- potassium cobalt selenide (KCoSe2) in C2/c: PET-OMat-S (machine-learned potential) (remark: not the ground state) formation energy from the elements -0.60 eV/atom
- Ni-Pd-Al compound Ni5PdAl2 in I4/mmm: PET-OMat-S (machine-learned potential) (remark: without LO-TO splitting) highest-frequency Γ mode without LO–TO splitting 347 cm⁻¹
- CuNb13O33 in C2/m: hybrid DFT (HSE06) volume 14.1 A^3/atom [experimental value: volume = 14.04 Å³/atom (294 K, diffraction)]
- Pb2ErSbO6 in Fm-3m: MACE-MPA-0 (machine-learned potential) volume 14.7 A^3/atom